Calculated properties

Calculations on NaSbO₂(OH)₂ (P2₁/c) with r2SCAN+rVV10 yield a bulk modulus of 80 GPa.
Calculations on SrCuScS₃ (Cmcm) with r²SCAN yield a density of 4.03 g/cm³, an energy above competing phases of -46 meV/atom and a cohesive energy of 4.96 eV/atom.
Calculations on KNa₂As (Pmmn) with HSEsol yield a computed least direct gap of 0.63 eV, a computed band gap with spin-orbit coupling of 0.60 eV, a density of 2.28 g/cm³ and an energy above competing phases of 23 meV/atom.
With r²SCAN, we obtain for HfNb₅S₈ (Pm) a largest atomic moment of 0.43 μB, a magnetisation of 0.00 T, a size of the spin polarisation at Fermi level of 0.00 % and a lead of parallel spins over the best other order of -12 meV per magnetic atom.
Calculations on KSr4Hf3Ti2ON9 (P4/nmm) with r²SCAN yield a density of 6.09 g/cm³, an energy above competing phases of 24 meV/atom and a cohesive energy of 5.85 eV/atom.
With r²SCAN, we obtain for K₂Ag₂PdTe₃ (P4̄m2) a volume of 28.6 Å³/atom.
Calculations on KCuGeS3 (P2221) with r²SCAN yield a formation energy of -0.72 eV/atom.
Calculations on Mo₂SiTeSe₃S₂ (P2₁/c) with r²SCAN yield a volume of 26.1 Å³/atom.
Calculations on Nb₅Pd₄Au₆ (P4₂/n) with r²SCAN yield a computed band gap of 0.00 eV.
Calculations on the (10-10) surface of wurtzite BP (P63mc) with r²SCAN yield a surface energy of 1.59 J/m2.
With r2SCAN+rVV10, we obtain for KSr₂Cr₄P₄ (I4mm) a shear modulus of 17 GPa and a Young's modulus of 41 GPa.
Calculations on AgZnF3 (Pm-3m) with r²SCAN yield a bulk modulus of 99 GPa.
Calculations on Pd₃PtGa₂Al₃ (R3m) with r²SCAN yield a shear modulus of 39 GPa and a Young's modulus of 107 GPa.
Calculations on Hf4N5 (I4/m) with r²SCAN yield a formation energy of -1.85 eV/atom.
With a fit to the RPA's screening (on r2SCAN's bands), we obtain for Os₄GeSi₃ (R3) an inverse range of the screening of 1.51 Å⁻¹.
Calculations on a (001)-oriented surface of LaVO₄ (lanthanum orthovanadate) (P2₁/c) with r²SCAN yield a surface energy of 0.57 J/m2.
With the study of a defect in HSE06 (with r2SCAN+rVV10's lattice and size correction), we obtain for H at an interstitial site in GaAl₃Sb₃As (Pmn2₁) a defect's donor level by HSE06, below the conduction-band bottom of 0.92 eV, a defect's acceptor level by HSE06, above the valence-band top of 0.48 eV, a defect's deepest level by HSE06, from the nearer band edge of 0.48 eV and a formation energy of interstitial H⁺ at the valence-band top, from H2 gas, by HSE06 of 1.47 eV.
With r²SCAN, we obtain for Co₃Ni (Pm3̄n) a formation energy of 0.09 eV/atom.
With r²SCAN, we obtain for SrO (strontium monoxide) (P3̄m1) a computed band gap of 3.72 eV. When SrO (phase not stated) is measured, the band gap is 5.7 eV (indirect, approximate).
Calculations on Na2LiAs (P63/mmc) with HSE06 yield a magnetic moment of 0.00 μB/atom.
With r²SCAN, we obtain for SrCa3LaYHf8Cu3Te6 (I4/mmm) a formation energy of -1.00 eV/atom.
With PBEsol, we obtain for SmZrN2 (R-3m) a formation energy of -1.76 eV/atom.
With r2SCAN+rVV10, we obtain for the (001) surface of RbLiSe (P4/nmm) an ionization potential of 2.64 eV.
Calculations on β-tellurium(IV) oxide with r2SCAN+D4 yield a volume of 15.4 Å³/atom. In the lab, it shows a volume of 15.36 Å³/atom (diffraction).
Calculations on Ba₃Cu₃AuSi₂ (P6̄2m) with r²SCAN yield a formation energy of -0.38 eV/atom.
With r²SCAN, we obtain for a (310)-oriented surface of Mg₁₃Al₁₆ (I4̄3m) a surface energy of 0.79 J/m2.
Calculations on ZrTa₂Sb (P4/nmm) with a learned potential, on a structure that the potential relaxed and DFT didn't yield a volume by a learned potential, on a structure that it relaxed and DFT didn't of 20.46 Å³ per atom, a formation energy by a learned potential, on a structure that it relaxed and DFT didn't of -0.186 eV per atom and an energy above rivals by a learned potential, on a structure that it relaxed and DFT didn't of 249 meV per atom.
Calculations on Li₄Ca₃Ge₂N₆ (C2/m) with HSE06 yield a computed band gap of 3.87 eV.
Calculations on Hf₃Zr₃W₄N₆S₈Br₄F₂ (P3) with r²SCAN yield a magnetic moment of 0.00 μB/atom.
Calculations on Ba₃Sr₆Mg₆Cu₆As₄P₈ (C2/m) with HSE06 yield a computed least direct gap of 1.38 eV, a computed band gap with spin-orbit coupling of 0.58 eV and an energy above competing phases of 8 meV/atom.
With r²SCAN, we obtain for Ti₆C₅O (P4/mmm) a shear modulus of 196 GPa and a Young's modulus of 469 GPa.
Calculations on the (100) surface of Al5Si18C20PN4 (Pm) with r²SCAN (remark: may be polar) yield a surface energy of 3.08 J/m2.